HSE06@PBE gives SrTaNO2 (Pmm2) a calculated VBM–CBM gap of 2.10 eV. When SrTaNO2 (perovskite, I4/mcm) is measured, the optical gap is 2.2 eV (diffuse reflectance). DFT (LDA) gives Zn2Mg3O5 (R-3m) (pressure: 8 GPa) a calculated VBM–CBM gap of 2.64 eV. GW (G0W0 from PBE) predicts that ScYSi2O7 (C2) ([010]–[100] shear strain: +5.4%) has a calculated VBM–CBM gap of 7.55 eV. HSE06@PBE predicts that AlInN2 (I-42d) (+3.6% equibiaxial strain in (001)) has a calculated VBM–CBM gap of 2.21 eV. As measured, Al0.5In0.5N (alloy, wurtzite, P63mc) has an optical gap of 2.56 eV (film, sputtered on sapphire, degenerate n-type 10^20-10^21 cm-3, Burstein-Moss shifted). PBE0 gives TlKI2 (P-3m1) a calculated VBM–CBM gap of 4.45 eV. hybrid DFT (HSE06) gives MnCdTe2 (I-42d) (remark: not the ground state) a calculated VBM–CBM gap of 1.51 eV. In the lab, MnCdTe2 (alloy, F-43m) shows a band gap of 2.1 eV (293 K, optical absorption edge). GW (G0W0 from PBE) gives wurtzite GaP (P63mc) a calculated VBM–CBM gap of 2.05 eV. In the lab, GaP (P63mc) shows a band gap of 2.19 eV (nanostructure, film, 10 K, photoluminescence excitation). WC gives NaCl-type calcium selenide ([001]–[110] shear strain: +2.25%) a calculated VBM–CBM gap of 1.83 eV. As measured, unstrained CaSe (NaCl structure, Fm-3m) has a band gap of 3.85 eV (2 K, indirect, X-Gamma). LAK predicts that Cd2Ba3Sb4 (C2/m) (uniaxial strain ∥ [010]: +2%) has a calculated VBM–CBM gap of 0.00 eV. GW (G0W0 from PBEsol) predicts that AlGaIn2O6 (P-6m2) has a calculated VBM–CBM gap of 3.79 eV. DFT (LDA) predicts that tin monoxide (SnO) (Pmn21) has a calculated VBM–CBM gap of 1.17 eV. Experimentally, SnO (P4/nmm) has a band gap of 0.7 eV. DFT-PBE predicts that niobium phosphide (NbP) (I41md) (+1.5% biaxial (110) strain at constant perpendicular cell length) has a calculated VBM–CBM gap of 0.00 eV. Experimentally, unstrained NbP (I41md) has a band gap of 0 eV (a metal, no gap).